DFT results

Al₄As₃Sb (space group No. 38) was studied in HSEsol, where its calculated minimum direct band gap equals 1.409 eV.
Within HSE06@PBE, SrC2N2Se2 (space group C2/c) is found to have a calculated minimum direct band gap of 4.421 eV.
Within DFT (PBE), MgZnO₂ (space group No. 31) (-2% uniaxial strain parallel to [010]) is found to have a calculated minimum direct band gap of 1.828 eV. Measurements on MgZnO2 (alloy, P63mc) find a band gap of 4.5 eV (film).
Within revPBE, InGa₆AlN₈ (space group No. 6) ((010) in-plane biaxial strain of +1%) is found to have a calculated minimum direct band gap of 1.431 eV.
Within HSE06 hybrid DFT, SnPtS₃Se (space group No. 156) (biaxially strained by -2.4% in the (0001) plane, cell otherwise fixed) is found to have a calculated minimum direct band gap of 2.124 eV.
In₂AlP₃ (space group No. 156) was studied in r2SCAN+rVV10, where its calculated minimum direct band gap equals 1.700 eV.
Within rev-vdW-DF2, W₃MoO₁₂ (space group No. 107) (+0.8% uniaxial strain parallel to [001]) is found to have a calculated minimum direct band gap of 0.308 eV.
Ge₄SSe₂Te (space group No. 6) ((001) in-plane biaxial strain of +2.25%) was studied in HSE06 hybrid DFT, where its calculated minimum direct band gap equals 1.283 eV.
Within r2SCAN meta-GGA, YSc2In2N5 (space group Imm2) (-2% biaxial strain in the (001) plane) is found to have a calculated minimum direct band gap of 1.262 eV.
Within HSE06 hybrid DFT, LaLuO3 (space group P3m1) (on the lattice of LaScO3) is found to have a calculated minimum direct band gap of 6.100 eV. Experiment gives LaLuO3 (Pnma) an optical gap of 5.6 eV (at an unstated temperature, on a single crystal).
Within PBE0@PBE, Zr2N2O (space group P21/m) (+3% biaxial strain in the (001) plane, other dimensions held) is found to have a calculated minimum direct band gap of 3.397 eV.
Ag₂TaNbO₆ (space group No. 148) was studied in HSE06@PBE, where its calculated minimum direct band gap equals 3.526 eV.
rock-salt calcium oxide (biaxially strained by +3% in the (001) plane, cell otherwise fixed) was studied in r2SCAN+D3(BJ)-ATM, where its calculated minimum direct band gap equals 4.572 eV. As measured, unstrained CaO (NaCl structure, Fm-3m) has a smallest direct gap of 6.88 eV (2 K, at X).
Within rSCAN, lead titanate (space group No. 99) (biaxially strained by +3.6% in the (100) plane, cell otherwise fixed) is found to have a calculated minimum direct band gap of 2.456 eV.
ZB indium phosphide was studied in GW (G₀W₀@PBE), where its calculated minimum direct band gap equals 1.022 eV. As measured, it has a band gap of 1.42 eV (zincblende, direct).
HZO (space group No. 115) was studied in r2SCAN meta-GGA, where its calculated minimum direct band gap equals 4.931 eV.